DFT results

According to r2SCAN, hexagonal BiAgEu in P6_3/mmc has a highest magnetic moment on any atom of 6.94 μB, a volume magnetization μ0M of 0.95 T, a spin polarization ratio at the Fermi energy (absolute value) of 96 % and a lowest energy among non-FM spin configurations, referenced to FM of 5 meV per magnetic atom. At the HSE06 level, orthorhombic AuK5O2I2 in Pbam shows a theoretical Eg^dir of 3.32 eV. At the r2SCAN level, cubic Yb3BaO4 in Pm-3m shows a formation energy of -2.86 eV per atom. As measured, Ti2ThO6 (C2/m) has a density of 6.08 g/cm³ (β, brannerite, single crystal, from lattice constants, X-ray). According to r2SCAN, brannerite-type Ti2ThO6 has a density of 6.06 g cm⁻³, a ΔE vs. competing phases of 0 meV/atom and an energy of cohesion of 7.19 eV per atom. In the lab, InSb (F-43m) shows a density of 5.78 g/cm³ (cubic) and a cohesive energy of 2.78 eV per atom (enthalpy of atomisation). According to r2SCAN, InSb-I has a density of 5.58 g cm⁻³, a ΔE vs. competing phases of -233 meV/atom, an energy of cohesion of 2.72 eV per atom and a DOS at the Fermi level of 0.00 per eV per atom. In experiments on ThOSe (P4/nmm), the volume is 19.10 Å³/atom (diffraction). According to r2SCAN+rVV10, tetragonal ThOSe in P4/nmm has a V/N of 19.0 Å³/atom. At the DD-RSH-CAM with spin-orbit coupling level, orthorhombic ZnLi2O2 in Fdd2 shows a theoretical DD-RSH-CAM direct–fundamental gap difference Eg,dir − Eg of 0.00 eV. According to HSE06, K2NiCl6 in Fm-3m has a theoretical Eg^dir of 1.55 eV. At the r2SCAN level, DySI in Pmmn shows a formation energy of -2.10 eV per atom. At the r2SCAN level, tetragonal NbRuK2O6 in P4/mmm shows a V/N of 12.2 Å³/atom. Experiment gives TaSrO2N (perovskite, I4/mcm) an optical gap of 2.1 eV (powder, from absorption onset wavelength, diffuse reflectance). At the HSE06 level, orthorhombic TaSrO2N in Ima2 shows a theoretical Eg^dir of 1.86 eV, a density of 8.02 g cm⁻³ and a ΔE vs. competing phases of -36 meV/atom. According to PBE, CrMoF6 in R-3 has a total magnetic moment per atom of 0.00 μB per atom. According to r2SCAN, tetragonal Sc2Pr2BaO7 in P4_2/mnm (remark: 4f moments left out) has a total magnetic moment per atom of 0.00 μB per atom. At the r2SCAN+U level, Co2PdF6 in P-31m shows a highest magnetic moment on any atom of 2.62 μB and a volume magnetization μ0M of 0.42 T. According to r2SCAN, orthorhombic BeSiO6S in P2_12_12_1 has a theoretical bandgap energy of 6.77 eV. At the r2SCAN+D4 level, tetragonal SiH2Se in I-4 shows a total magnetic moment per atom of 0.00 μB per atom.